Computed values

When CsSmGeSe4 (space group P212121) (on the r2SCAN+rVV10 structure) is calculated with PBE0 (remark: 4f levels left out), the calculated band gap is 3.26 eV. When it is measured, the band gap is 2.2 eV (orthorhombic).

When tetragonal Be$_4$B (space group P4/nmm, tetragonal) is calculated with hybrid DFT (HSE06), the elastic constant C33 is 325 GPa, the elastic constant C44 is 181 GPa and the elastic constant C66 is 121 GPa.

When CaGeO$_3$ perovskite (space group Pnma, orthorhombic) is calculated with r²SCAN+rVV10, the cohesive energy is 5.52 eV per atom.

We ran revTPSS on body-centered cubic Nb and found that its magnetic moment is 0.00 μB/atom.

When C14 ScFe$_2$ is calculated with MS2, the formation energy is -0.13 eV/atom.

When PbCl2-type ThS$_2$ is calculated with optB86b-vdW, the lattice constant a is 7.250 Å, the lattice constant b is 4.260 Å and the lattice constant c is 8.625 Å. When it is measured, a = 7.267, b = 4.273, c = 8.615 Å (diffraction, on the paper's own axes).

We ran PBE+D3 on LaB6 (space group Pm-3m) and found that its lattice constant a is 4.123 Å. When LaB6 (Pm-3m) is measured, a = 4.156 Å (cubic hexaboride, 300 K, neutron powder diffraction).

When orthorhombic Ba$_2$SmInSe$_5$ (space group Cmc2$_1$, orthorhombic) (at the r2SCAN+rVV10 geometry) is calculated with PBE0 (remark: 4f levels left out), the calculated least direct gap is 2.62 eV.